Calculated properties

| compound | space group | system | experiment | theory | bulk modulus [GPa] |
|---|---|---|---|---|---|
| InGaAlN3 | P3m1 | -0.8% biaxial strain in the (0001) plane | - | DFT-PBEsol | 177 |
| CdZnS2 | P-4m2 | +1.2% isotropic strain within the (001) plane | - | DFT-PBEsol | 68 |
| rock-salt ZnO | Fm-3m | at 3 GPa | ZnO (Fm-3m): bulk modulus = 202.5 GPa (powder, 300 K, high-pressure X-ray diffraction) | DFT-PBEsol | 201 |
| fcc Li | - | - | Li (Im-3m): bulk modulus = 12 GPa (298 K) | DFT-r2SCAN | 13 |
| Ru2MoNi | P-6m2 | - | - | PET-OMAD-S (machine-learned potential) | 274 |
| MgGeN2 | R-3m | - | - | PET-MAD-S 1.6+D3(BJ) (machine-learned potential) | 216 |
| Cs3Br2Cl | P-3m1 | - | - | DFT-PBEsol | 17 |
| Cs2SnI6 | Fm-3m | - | - | DFT-PBEsol | 11 |
| zinc-blende ZnS | - | - | bulk modulus = 76.6 GPa (β) | DFT-PBEsol | 79 |
| cubic Li3Bi | - | - | - | DFT-PBEsol | 30 |
| zinc-blende GaAs | - | -3% isotropic strain within the (001) plane | unstrained GaAs (cubic, F-43m): bulk modulus = 75 GPa | DFT-PBEsol | 81 |
| CuAu-ordered GaAlAs2 | - | - | - | PET-OMAD-S (machine-learned potential) | 65 |
| ScPbS2 | P4/mmm | - | - | DFT-PBEsol | 75 |
| rock-salt CaO | Fm-3m | pressurized to 4 GPa | CaO (Fm-3m) at ambient pressure: bulk modulus = 105.9 GPa (polycrystal, 298 K, adiabatic) | DFT (LDA) | 147 |
| RhCuAl2 | P4/mmm | - | - | PET-OMat-S (machine-learned potential) | 147 |
| rock-salt BaSe | Fm-3m | -0.5% isotropic strain within the (001) plane | unstrained BaSe (rock-salt, Fm-3m): bulk modulus = 36 GPa | DFT-PBEsol | 42 |